With optB88-vdW, we obtain for Al3Sb2Bi (space group I-4m2, No. 119) a direction-averaged hole mass m_h (harmonic mean) of 0.097 m_0, a Hill shear modulus of 26.67 GPa, a VRH-averaged elastic modulus E of 67.00 GPa, an elastic constant C11 of 86.34 GPa and an elastic constant C12 of 17.66 GPa.
Calculations on NaNbS2 (space group P63/mmc, No. 194) with DFT-PBE yield a Hill shear modulus of 49.16 GPa, a VRH-averaged elastic modulus E of 121.7 GPa, an elastic constant C11 of 161.6 GPa, an elastic constant C12 of 48.88 GPa and an elastic constant C13 of 35.55 GPa.
With DFT (r2SCAN), we obtain for a nanosheet of WMoO6 (remark: doubtful) an ionization energy of 8.95 eV.
With DFT (r2SCAN), we obtain for NbGa2 (space group P6/mmm, No. 191) a density of states N(E) averaged over approximately E_F ± 0.2 eV of 0.501 states/eV per atom and an average Fermi velocity of 4.607 10⁵ m/s.
With DFT-PBEsol, we obtain for TaZrSi2 (space group R-3m, No. 166) (under biaxial strain of -1% in the (0001) plane) a total density of states (TDOS) at E_F of 0.647 states/eV per atom, an average Fermi velocity of 5.096 10⁵ m/s, a ΔE vs. the undeformed cell of 1.092 meV atom⁻¹ and a mean biaxial stress (tension positive) of -1.150 GPa.
With DFT-PBEsol, we obtain for Ti4CN3 (space group Cmmm) (-1% biaxial strain in the (001) plane) a density of states N(E) averaged over approximately E_F ± 0.2 eV of 0.352 states/eV per atom, a ΔE vs. the undeformed cell of 3.858 meV atom⁻¹ and a mean biaxial stress (tension positive) of -6.410 GPa.
Calculations on Ca2CoTe3O9 (space group P-1, No. 2) with PBE+U yield a cell length a of 7.504 Å, a b of 8.008 Å and a c-axis lattice parameter of 8.636 Å.
Calculations on Ba4SrV5O14 (space group P-3m1, No. 164) with DFT (r2SCAN) yield a total magnetic moment per atom of 0.21 Bohr magnetons per atom.
With DFT (r2SCAN), we obtain for Nb2MoO6 (space group P42/mnm, No. 136) (uniaxially strained by -1.5% along [001]) a mean transverse strain ε_trans of 0.442 %.
With DFT (r2SCAN), we obtain for W2MoTiSi5 (space group Cm, No. 8) an E_f of -0.28 eV/atom.
With DFT-PBE, we obtain for In2GeHfO7 (space group Cm, No. 8) (remark: doubtful) a direction-averaged hole mass m_h (harmonic mean) of 2.323 m_0.
Calculations on Cr10FeSb6 (space group P-31m, No. 162) with DFT-PBE yield a total magnetic moment per atom of 0.79 Bohr magnetons per atom.
Calculations on Ta2NbN3 (space group Cm, No. 8) (under biaxial strain of -2.4% in the (001) plane) with DFT (LDA) yield a mean atomic volume of 10.1 Å3/atom.
Calculations on TiMoTe4 (space group P-6m2, No. 187) with rev-vdW-DF2 yield an E_f of -0.42 eV/atom.
Calculations on a nanosheet of W4Se7S with DFT-PBE (remark: doubtful) yield an electron affinity (EA) of 3.40 eV.
Calculations on HfSiO4 (space group F-43m, No. 216) with DFT-PBE yield an E_f of -3.03 eV/atom. In experiments on HfSiO4 (I41/amd), the formation enthalpy is -2050 kJ/mol, or -3.542 eV/atom (powder, 298 K, drop solution calorimetry).